First-principles data

L21 Ni<sub>2</sub>HfGa; revTPSS; volume: 13.4 Å³/atom; vs lab value: volume = 13.81 Å³/atom (diffraction)
SrPd3O4 (Pm-3n); r²SCAN; shear modulus: 71 GPa; Young's modulus: 187 GPa
NdTaO<sub>4</sub> (P2<sub>1</sub>); r²SCAN; density: 8.07 g/cm³
GeSi<sub>8</sub>C<sub>9</sub> (I-4m2); r2SCAN+rVV10; energy of formation: -0.25 eV/atom
CsAgIn<sub>2</sub>O<sub>4</sub> (P-3m1); r2SCANh; volume: 15.8 Å³/atom
CoTiO<sub>3</sub> (0001) (R-3); r²SCAN; adsorption energy of CO by the try's functional: -1.18 eV; adsorption energy of H2O by the try's functional: -0.92 eV; adsorption energy of CO less that of H2O by the try's functional: -0.27 eV
ilmenite-type CuVO<sub>3</sub> (R-3); r²SCAN; bulk modulus: 168 GPa
HfZrC (F-43m); r²SCAN; phonon-limited resistivity at 300 K along the best direction in r2SCAN: 23.58 μΩ cm; ratio of the highest to the lowest resistivity by direction in r2SCAN: 1.00; phonon-limited resistivity at 77 K by Ziman's formula in r2SCAN: 2.97 μΩ cm; rise of the phonon-limited resistivity with temperature at 300 K in r2SCAN: 0.409 % per K; Drude lifetime of the electrons at 300 K in r2SCAN: 24.0 fs; plasma energy in r2SCAN: 2.94 eV